[PET-OMat-S (machine-learned potential)] MnV5B8 (C2, No. 5), -1% (100) biaxial strain: energy relative to the unstrained cell = 3.724 meV/atom, mean in-plane stress, positive in tension = -7.114 GPa
[TM] MgP2 (Cmce, No. 64): volume = 18 Å³/atom
[PBEsol] SrP2PtO6 (R-3), on the lattice of SrB2PtO6: onset of strong absorption (10 per μm) = 2.701 eV, reflectance at 589 nm = 18.67 %, refractive index at 589 nm = 2.487, extinction coefficient at 589 nm = 0.270, refractive index at 193 nm = 2.115, extinction coefficient at 193 nm = 1.030
[PET-OMat-S (machine-learned potential)] Fe5Co2Ni (R3m, No. 160), +2.4% (0001) biaxial strain: volume = 12 Å³/atom
[r²SCAN] PtNi4Al5 (P4/m), -2% biaxial strain in the (001) plane: volume = 12 Å³/atom
[r²SCAN] CaLiBi (P63/mmc): volume = 26 Å³/atom
[PBEsol] Ba2YAuO6 (P4/mmm, No. 123), 33% unlike-species pairs, P4/mmm ordering: volume = 15 Å³/atom
[PBEsol+SOC] FePt2Pd (Pmmm, No. 47): theoretical band gap = 0.0 eV
[rMS-RPBEl] ordered W0.5Mo0.5Ni (P4/mmm, No. 123): density of states within about 0.2 eV of the Fermi level = 1.009 states/eV per atom
[r²SCAN] Ag3Cu5 (P2/m, No. 10), under biaxial strain of +3% in the (001) plane, other dimensions fixed (remark: doubtful: the k-mesh, or the interpolation on it, may be too coarse): density of states within about 0.2 eV of the Fermi level = 0.293 states/eV per atom
[MS-B86bl] Ni5Al (P4/mmm, No. 123): volume = 11 Å³/atom
[optPBE-vdW] Hf3Si2N (P-3m1, No. 164): volume = 17 Å³/atom
[r²SCAN] Ba2CoWO6 (Fm-3m): volume = 13 Å³/atom; vs experiment: volume = 13.33 Å³/atom (diffraction)
[GW (G₀W₀@r2SCAN)] GeI3 (R-3, No. 148), constrained to the SiI3 lattice: theoretical band gap = 3.8 eV
[HISS] TiCo (Pnma, No. 62) (remark: doubtful: it relaxed to a cell whose proportions differ from the given one's by over 8%): volume = 13 Å³/atom
[r2SCAN+D3(BJ)] ordered Hf0.8Zr0.2S1.2Se0.8 (P3m1, No. 156), at 0.5 GPa: volume = 23 Å³/atom